Computed values

DFT-PBEsol gives La$_3$PSe$_2$ [Immm] an incompressibility of 78 GPa.

EV93 predicts that a Sb-for-Te substitution (site 2 of 4) in mercury zinc telluride HgZn$_5$Te$_6$ [R3] (site fraction 1/12) has a theoretical E$_{LUMO}$ − E$_{HOMO}$ of 0.000 eV.

DFT (r2SCAN) gives the (010) face of intermetallic Au$_4$Al [Cmmm] (9.7 Å slab) (remark: doubtful) an electron work function of 4.98 eV.

DFT (LDA) predicts that a Se-for-N substitution in tantalum molybdenum nitride TaMoN [P4/nmm] (site fraction 1/8) (remark: doubtful: it includes the strain energy of another functional's geometry) has a ΔE$_{sub}$ of 5.93 eV.

MACE-MPA-0 (machine-learned potential) predicts that a two-dimensional structure of SnVS$_2$Se$_2$ [Pm] (1L) (remark: doubtful: it includes the strain energy of another functional's geometry) has a heat of formation of -0.49 eV atom⁻¹.

DFT (r2SCAN) gives the scandium copper germanide Sc$_2$Cu$_6$Ge [C2/m] a mean nearest-neighbour (NN) distance of copper for a coordination number of 9 of 2.575 Å.

hybrid DFT (HSE06) gives the titanium niobium arsenide TiNb$_2$As [I-4] (remark: doubtful: it includes the strain energy of another functional's geometry) a heat of formation of -0.64 eV atom⁻¹.

rVV10 gives PtSnMoS6 [P312] a volume of 21.6 Å³/atom.

DFT (r2SCAN) gives SrRu2Ge2 [I4/mmm] an a-axis lattice constant of 4.322 Å, a unit cell dimension c of 10.33 Å, a density of 7.489 g/cm3, a mean nearest-neighbour distance of 2.618 Å and a minimum interatomic distance of 2.431 Å.

DFT-PBEsol gives GeBi$_2$Te$_4$ [I-4m2] a volume of 32.4 Å³/atom. As measured, GeBi2Te4 (R-3m) has a volume of 29.61 Å³/atom (diffraction).

DFT (r2SCAN) predicts that intermetallic La$_2$NiAgZn [P2$_1$/m] has a DOS within ~0.4 eV of E$_F$ of 0.738 states/eV per atom.

MS-PBEl gives intermetallic Rh$_2$PtSn [P4/mmm] a DOS within ~0.4 eV of E$_F$ of 0.716 states/eV per atom.